Calculated properties

We ran PBEsol on O3PbZr [Amm2] (+0.5% biaxial strain in the (010) plane) and found that its calculated minimum direct band gap is 2.830 eV.
We ran PBE on NaAg3Li4S4 [P-43m] (+2% biaxial strain in the (001) plane, other dimensions held) and found that its average nearest-neighbor distance ⟨dNN⟩ is 2.644 Å, its distance from lithium to the closest atom in its first coordination shell is 2.616 Å and its d_max from Li to its first coordination shell is 2.672 Å.
We ran MACE-MPA-0 (machine-learned potential) on AlAs6Ga4In [Cm] (+3.6% biaxial strain in the (001) plane, other dimensions held) (remark: without LO-TO splitting) and found that its highest Γ-point phonon frequency is 303 1/cm.
When L21 AlCrRu2 is calculated with PBEsol (remark: not the ground state), the mean density of states in a window of roughly ±0.2 eV centred on EF is 0.797 states/eV per atom, the average band velocity magnitude at EF is 1.864 10⁵ m/s, the spin polarization ratio near the Fermi energy is 84.71 % and the largest atomic spin magnetic moment is 1.194 μ_B.
We ran HSE06 on Sr2TiRuO6 [I4/m] (+1.6% biaxial strain in the (001) plane) and found that its net magnetization is 0.20 Bohr magnetons per atom.
We ran SevenNet-0 (machine-learned potential) on ordered PbZr0.5Ti0.5O3 [Pmm2] (+0.75% uniaxial strain along [100]) and found that its average volume per atom is 14.5 A^3/atom.
When PX-phase O3PbTi (-1% uniaxial strain along [110]) is calculated with optB88-vdW, the average volume per atom is 15.0 A^3/atom. In experiments on unstrained O3PbTi (I4/m), the volume is 14.65 Å³/atom (293 K, diffraction).
When ordered Mg0.5Zn0.5O [P3m1] is calculated with AM05, the E_f is -2.01 eV atom⁻¹.
We ran HSE06@PBE on ideal β-cristobalite GeO2 (+2% biaxial strain in the (110) plane, other dimensions held) and found that its calculated E_gap is 3.74 eV. In experiments on unstrained GeO2 (rutile, P42/mnm), the band gap is 4.68 eV (10 K, optical absorption).
When Fe2MnPt [Pmm2] (-1.5% uniaxial strain along [010]) is calculated with LDA, the mean density of states in a window of roughly ±0.2 eV centred on EF is 0.974 states/eV per atom, the spin polarization ratio near the Fermi energy is -7.75 % and the largest atomic spin magnetic moment is 3.173 μ_B.
We ran PBE+D3 on OSr [P63/mmc] (started as P63/mmc) and found that its E_f is -2.72 eV atom⁻¹. As measured, OSr (Fm-3m) has a formation enthalpy of -592 kJ/mol, or -3.068 eV/atom (298 K, Kubaschewski thermochemical tables).
When BiF6HgK2 [Fm-3m] is calculated with revTPSS (remark: doubtful: it includes the strain energy of another functional's geometry), the E_f is -2.13 eV atom⁻¹.